First-principles data

Crystal	Space group	Case	Method	Result	observed
Cu3Al3N2F6	P-4m2	at 8 GPa	GGA-PBE	unit cell dimension a 3.868 Å; c-axis lattice parameter 9.440 Å; ρ 4.862 g/cm3; mean distance to the closest neighbouring atom 1.936 Å	-
sodium magnesium antimonide (NaMgSb)	P4/nmm	-	GGA-PBE	unit cell dimension a 4.658 Å; c-axis lattice parameter 7.696 Å; ρ 3.363 g/cm3; mean distance to the closest neighbouring atom 3.010 Å; minimum distance from Mg to its nearest neighbors 2.914 Å; d_max from Mg to its first coordination shell 3.598 Å	a = 4.653, c = 7.64 Å (diffraction)